HSE06 run on rhombohedral ordered Cd0.75Hg0.25S (R3m, rhombohedral), biaxially strained by +1% in the (11-20) plane finished: calculated smallest direct gap = 1.406 eV, median energy of the optical transitions = 6.417 eV
r2SCAN run on ScHfIrCo (F-43m), +2% biaxial strain in the (110) plane, other dimensions held finished: magnetic moment = 0.3 μB/atom
LDA run on triclinic Ca2CrP3 (P-1, triclinic), biaxially strained by -3% in the (001) plane finished: density of states within about 0.4 eV of the Fermi level = 0.461 states/eV per atom
LDA run on rhombohedral BaSc2FeO6 (R-3, rhombohedral), +2.25% [0001]/[1-100] shear strain finished: density of states within about 0.2 eV of the Fermi level = 0.548 states/eV per atom, spin polarisation near the Fermi level = -100 %, largest spin moment on one atom = 1.700 μB
r²SCAN+rVV10 run on trigonal ScGe2BiTe5 (P3m1, trigonal), ε_biax = -3% in the (0001) plane, all other strains zero (remark: doubtful: two programs disagree under rev-vdW-DF2) finished: electron effective mass = 0.46 m_e
r2SCAN run on Ru2FeNiAl4 (P4mm) finished: volume = 13 Å³/atom
PET-OMat-S+D3(BJ) (machine-learned potential) run on orthorhombic strontium chloride (Pnnm, orthorhombic) finished: volume = 33 Å³/atom [experimental value: SrCl2 (Fm-3m): volume = 28.30 Å³/atom (diffraction)]
r2SCAN run on chalcopyrite MgSiP2 (I-42d), -1.5% uniaxial strain along [110] finished: hole mass (harmonic mean over directions) = 0.375 m_e, energy relative to the unstrained cell = 1.319 meV/atom, uniaxial stress, positive in tension = -1.354 GPa
HSE06 run on hexagonal ZrPo (P6_3/mmc, hexagonal), uniaxial [1-100] strain of +1.5% finished: density of states within about 0.2 eV of the Fermi level = 0.269 states/eV per atom, energy relative to the unstrained cell = 1.070 meV/atom, uniaxial stress, positive in tension = 1.077 GPa
SCAN run on tetragonal Ca3Fe2O5Cl2 (I4/mmm, tetragonal) finished: density of states within about 0.4 eV of the Fermi level = 0.193 states/eV per atom, spin polarisation near the Fermi level = -58.11 %, largest spin moment on one atom = 3.982 μB
HSE06 run on L12 Pt3Al, biaxially strained by -1% in the (111) plane finished: calculated band gap = 0.0 eV
PBEsol run on rhombohedral Mg2Zn2S3Te (R3m, rhombohedral) (remark: without LO-TO splitting) finished: highest zone-center phonon = 391 cm-1
HSE06 run on cubic VNi7 (Fm-3m, cubic) (remark: doubtful) finished: volume = 11 Å³/atom
optB88-vdW run on tetragonal Sc6CuAuAl4 (I4/mmm, tetragonal) (remark: doubtful: it includes the strain energy of another functional's geometry) finished: formation energy = -0.5 eV/atom
optB88-vdW run on LuInCl2Br4 (C2), on the lattice of YLuCl2Br4 finished: calculated smallest direct gap = 2.252 eV
GW (G0W0 from HSE06) run on monoclinic Ba4Zn2PNAs2 (Pm, monoclinic), biaxially strained by -0.5% in the (001) plane (remark: doubtful: the step to a band edge, which was taken from another method's bands, may not hold here) finished: calculated band gap = 1.3 eV
HSE06 run on monoclinic LiLa2TaO6 (P2_1/c, monoclinic), at p = 12 GPa finished: lattice constant a = 5.493 Å, lattice constant b = 5.523 Å, lattice constant c = 9.481 Å, density = 7.936 g/cm³, mean distance to the nearest neighbour = 2.043 Å, shortest distance from Ta to its first shell of neighbours = 1.955 Å [experimental value: LiLa2TaO6 (P21/c): a = 5.621, b = 5.776 Å (powder X-ray diffraction, on the paper's own axes)]
HSE06 run on monoclinic Hf3VMoC5 (Cm, monoclinic) finished: formation energy = -0.6 eV/atom
PBEsol run on Na2LaYSe4 (P2/m) (remark: without LO-TO splitting) finished: highest zone-center phonon = 204 cm-1
HSE06 run on triclinic AlGaP2Te4Se4 (P1, triclinic), uniaxial [100] strain of -0.5% finished: lattice constant a = 6.523 Å, lattice constant b = 6.570 Å, lattice constant c = 8.674 Å, density = 4.427 g/cm³, mean distance to the nearest neighbour = 2.336 Å, shortest distance from Se to its first shell of neighbours = 2.214 Å
MACE-MPA-0 (machine-learned potential) run on Co4PtRh3 (R3m) finished: bulk modulus = 230 GPa
rev-vdW-DF2 run on orthorhombic phosphorus trifluoride (Ama2, orthorhombic), at p = 4 GPa (remark: doubtful) finished: hole mass (harmonic mean over directions) = 5.803 m_e
SevenNet-0 (machine-learned potential) run on Li3TaO4 (I-43m) finished: volume = 10 Å³/atom [experimental value: Li3TaO4 (C2/c): volume = 9.39 Å³/atom (diffraction)]
r2SCAN run on Al5PAs3Sb (Imm2) (remark: doubtful) finished: hole mass (harmonic mean over directions) = 0.298 m_e
HSE06 run on cubic CsVN2 (Fd-3m, cubic), uniaxial [110] strain of -0.5% finished: calculated band gap = 1.3 eV
PBEsol run on cubic PtLi7 (Fm-3m, cubic) finished: volume = 15 Å³/atom
r2SCAN run on orthorhombic TiNiSi (Pnma, orthorhombic), uniaxial [100] strain of -1% finished: lattice constant a = 6.070 Å, lattice constant b = 3.656 Å, lattice constant c = 6.980 Å, density = 5.773 g/cm³, mean distance to the nearest neighbour = 2.385 Å, shortest distance from Si to its first shell of neighbours = 2.293 Å [experimental value: TiNiSi (Pnma): a = 6.148, b = 3.67, c = 7.017 Å (diffraction, on the paper's own axes)]
r2SCAN run on rhombohedral ScNiCr2O6 (R3, rhombohedral), uniaxial [11-20] strain of -1.2% finished: density of states within about 0.2 eV of the Fermi level = 0.439 states/eV per atom, spin polarisation near the Fermi level = 100 %, largest spin moment on one atom = 2.643 μB, energy relative to the unstrained cell = 0.946 meV/atom, uniaxial stress, positive in tension = -2.628 GPa
MACE-MPA-0 (machine-learned potential) run on hexagonal CoPtSi (P6_3/mmc, hexagonal) finished: formation energy = -0.4 eV/atom
r2SCAN run on rhombohedral CrWN2 (R3m, rhombohedral), ↑↑ spin arrangement finished: magnetic moment = 0.7 μB/atom
HSE06 run on tetragonal Ti2SiGeO8 (I-4m2, tetragonal), in the Zr2SiGeO8 lattice finished: calculated smallest direct gap = 3.806 eV, hole mass (harmonic mean over directions) = 2.559 m_e, median energy of the optical transitions = 6.971 eV
r2SCAN run on Pd3Si4 (R-3m) finished: density = 6.499 g/cm³, mean distance to the nearest neighbour = 2.481 Å, lattice constant a = 3.799 Å, lattice constant c = 26.48 Å, mean distance from the Si site to its first shell of neighbours = 2.530 Å